DFT results

| Formula | Symmetry | System | measured | Method | Remark | Result |
|---|---|---|---|---|---|---|
| Li2AcAlTe2SeS | Cm, monoclinic | - | - | r2SCAN | - | mean high-frequency relative permittivity 6.298; zero-frequency electronic refractive index (directional average) 2.510 |
| magnesium oxide | P3m1, trigonal | +2.4% shear, axes [1-100] and [11-20] | unstrained MgO (Fm-3m): refractive index 1.735 (at 589 nm); unstrained MgO (cubic, Fm-3m): electronic permittivity 2.964 | r2SCAN+D4 | - | mean high-frequency relative permittivity 2.832; zero-frequency electronic refractive index (directional average) 1.683 |
| Cd2AlNO2 | Cmc21, orthorhombic | - | - | PBEsol | doubtful | mean high-frequency relative permittivity 5.599; zero-frequency electronic refractive index (directional average) 2.366 |
| Sr3AlPO3 | P63/mmc, hexagonal | - | - | PBEsol | doubtful | mean high-frequency relative permittivity 5.818; zero-frequency electronic refractive index (directional average) 2.412 |
| MgBe4CdTe6 | P3 | - | - | r2SCAN | - | mean high-frequency relative permittivity 6.628; zero-frequency electronic refractive index (directional average) 2.574; signed birefringence (nε − nω) 0.034 |
| RbICl | P-1, triclinic | - | - | N12 | - | mean high-frequency relative permittivity 3.072; zero-frequency electronic refractive index (directional average) 1.753 |
| ordered Sr0.5Ca1.5MgSe3 | C2, monoclinic | - | - | r2SCAN | - | mean high-frequency relative permittivity 5.297; zero-frequency electronic refractive index (directional average) 2.301 |
| MgV2S5O | Cm, monoclinic | - | - | PBEsol | doubtful | mean high-frequency relative permittivity 11.58; zero-frequency electronic refractive index (directional average) 3.404 |
| ordered Mg0.4Zn0.4Cd0.2S | Cm, monoclinic | - | - | r2SCAN | - | mean high-frequency relative permittivity 4.702; zero-frequency electronic refractive index (directional average) 2.168 |
| Zn6S3Te2Se | C2, monoclinic | - | - | PBEsol | doubtful | mean high-frequency relative permittivity 7.448; zero-frequency electronic refractive index (directional average) 2.729 |
| GaPO4 | C2221 | - | GaPO4 (P3121): electronic permittivity 2.57 (optical); GaPO4 (cristobalite type): refractive index 1.56 (at 589 nm) | r2SCAN+D3(BJ)-ATM | - | mean high-frequency relative permittivity 2.501; zero-frequency electronic refractive index (directional average) 1.581 |
| MgZnGeS4 | I-4, tetragonal | - | - | PBEsol | - | mean high-frequency relative permittivity 5.812; zero-frequency electronic refractive index (directional average) 2.411; signed birefringence (nε − nω) 0.093 |
| ordered In0.25Al0.75Sb | I-42m, tetragonal | (100) in-plane biaxial strain of -1% | - | PBEsol | doubtful | mean high-frequency relative permittivity 12.93; zero-frequency electronic refractive index (directional average) 3.596 |
| CaGaAlSe2S2 | P21, monoclinic | +1.6% (010) biaxial strain, out-of-plane dimension fixed | - | PBEsol | doubtful | mean high-frequency relative permittivity 5.641; zero-frequency electronic refractive index (directional average) 2.375 |
| palladium tetrafluoride | Fdd2, orthorhombic | (001) in-plane biaxial strain of +0.8% | - | PBEsol | doubtful | mean high-frequency relative permittivity 5.155; zero-frequency electronic refractive index (directional average) 2.270 |
| Mg2CdZn2Se5 | I-4m2 | on the lattice of Mg2CdZn2S5 | - | r2SCAN | - | mean high-frequency relative permittivity 5.433; zero-frequency electronic refractive index (directional average) 2.331; signed birefringence (nε − nω) -0.017 |
| Mg2WO5 | Cmcm, orthorhombic | - | - | r2SCAN | - | mean high-frequency relative permittivity 3.857; zero-frequency electronic refractive index (directional average) 1.964 |
| BaSe2S | Cc, monoclinic | - | - | EV93 | - | mean high-frequency relative permittivity 6.944; zero-frequency electronic refractive index (directional average) 2.635 |
| Zn3AsCl3 | Pm, monoclinic | - | - | PBEsol | doubtful | mean high-frequency relative permittivity 4.671; zero-frequency electronic refractive index (directional average) 2.161 |
| ordered CsSr0.5Ca0.5As | P-4m2, tetragonal | - | - | r2SCAN | - | mean high-frequency relative permittivity 5.454; zero-frequency electronic refractive index (directional average) 2.335 |
| MgZn3S3Se | Amm2 | - | - | PBEsol | - | mean high-frequency relative permittivity 5.863; zero-frequency electronic refractive index (directional average) 2.421 |
| zinc aluminum selenide | P-42m, tetragonal | -0.75% strain applied along the [110] axis | - | EV93 | - | mean high-frequency relative permittivity 5.756; zero-frequency electronic refractive index (directional average) 2.399 |
| AlBiO3 | C2/m, monoclinic | - | - | PBEsol | - | mean high-frequency relative permittivity 5.519; zero-frequency electronic refractive index (directional average) 2.349 |
| Ca2AlVO6 | Fm-3m, cubic | - | - | N12 | doubtful | mean high-frequency relative permittivity 6.508; zero-frequency electronic refractive index (directional average) 2.551 |